When V_Si^0 (5-fold site) in CuLa2Pt4Si3 (C222) (cell size N_atoms = 40) is calculated with vdW-DF3-opt1, the DOS near EF (about ±0.4 eV) is 0.529 states/eV per atom.

We ran PBEsol on the Bi4PdRh(101) surface (P4/mmm) (d_slab = 7.7 Å) and found that its E_vac − EF is 4.2 eV.

When the (100) surface of FeIr2Rh (I4/mmm) (7.6 Å film) is calculated with HSE03 (remark: doubtful: it includes the strain energy of another functional's geometry), the surface energy per unit area is 2.8 J m-2.

When Al2GaSe3 (C2/m) is calculated with PBEsol (remark: doubtful: the result may owe much to the strain of another method's geometry), the calculated band gap is 1.6 eV.

When a (110) film of EuIn4 (about 9 Å thick) is calculated with PBEsol, the E_vac − EF is 3.7 eV.

When As_P (site 3 of 4) in Al3Ga2P4Sb (Imm2) (1 in every 12 substituted) is calculated with r²SCAN, the substitution energy is 0.2 eV.

When a (100)-oriented film of BIr (t ≈ 8 Å, outermost Ir atoms replaced with Rh) is calculated with PBEsol, the DOS near EF (about ±0.2 eV) is 0.551 states/eV per atom.

When Ge_Zn in N3PZn2 (Cm) (1 in every 12 substituted) is calculated with HSE06, the calculated max. energy gap near EF is 2.551 eV and the calculated E_gap (HOMO-LUMO) is 2.551 eV. In the lab, undoped N3PZn2 (Cmc21) shows a band gap of 4.2 eV (powder, N K-edge X-ray emission and absorption spectroscopy).

We ran PBEsol on BaZn2Al (R3m) and found that its average volume per atom is 24 Å³ per atom.

We ran HSE06 on Fe4S4SeTe3 (Cm) and found that its calculated band gap is 0.0 eV.

When Mn8MoW3 (P3m1) is calculated with r²SCAN, the DOS near EF (about ±0.4 eV) is 1.212 states/eV per atom.

We ran r2SCAN+SOC on the Al5Ir4Nb(110) surface (P4/mmm) (d_slab = 8.4 Å) and found that its E_vac − EF is 4.8 eV.

We ran HSE06 on the N2TiZn(010) surface (Pna2_1) (d_slab = 16.2 Å) and found that its surface energy per unit area is 1.7 J m-2.

When As2Cu2Hf2SiSn (P-4m2) is calculated with r²SCAN, the DOS near EF (about ±0.4 eV) is 0.176 states/eV per atom.

We ran PBEsol on the MoTa4W5(110) surface (P4/mmm) (d_slab = 4.5 Å) and found that its E_vac − EF is 4.7 eV.

We ran Stillinger-Weber (force field) on CdHgTe4Zn2 (P-4m2) and found that its G_VRH is 18.24 GPa, its Young's modulus E in the Hill approximation is 48.50 GPa, its elastic stiffness coefficient c11 is 79.05 GPa, its elastic stiffness coefficient c12 is 29.35 GPa, its elastic stiffness coefficient c13 is 36.26 GPa and its elastic stiffness coefficient c33 is 64.92 GPa.

We ran PBEsol+DMFT on Al_Pt (next to 8 Cr and 4 Pt) in Cr5Pt3 (Cmmm) (1 in every 12 substituted) (remark: doubtful: the result may owe much to the strain of another method's geometry) and found that its highest long-lived on-site d-electron moment in the paramagnetic (PM) phase is 1.858 μ_B and its maximum instantaneous local moment of a d shell is 2.743 μ_B.

We ran EAM (force field) on Co2Fe2Mo (P-1) and found that its average volume per atom is 12 Å³ per atom.

We ran PBEsol on Ni_Cu in Ba2Cu2SSe2 (C2/m) (1 in every 8 substituted) and found that its M_tot per cell is 1 μ_B and its highest spin moment of any atom is 0.616 μ_B.

We ran PBEsol on AuRbS2 (P4/mbm) and found that its formation energy from the elements is -0.6 eV atom⁻¹.

When Sc_Ta in O2Ta (I4_1/a) (1 in every 8 substituted) is calculated with PBEsol, the substitution energy is -2.8 eV.

We ran LDA on the CFLaN2(100) surface (Cmcm) (d_slab = 5.8 Å) and found that its E_vac − E_CBM is 2.2 eV.

We ran r²SCAN on Pb_In (6-fold site) in In3S4 (I4_1/amd) (1 in every 12 substituted) and found that its DOS near EF (about ±0.4 eV) is 0.252 states/eV per atom.

We ran r2SCAN+D3(BJ) on HfS6SnTi (Cm) and found that its electron effective mass is 0.70 m0.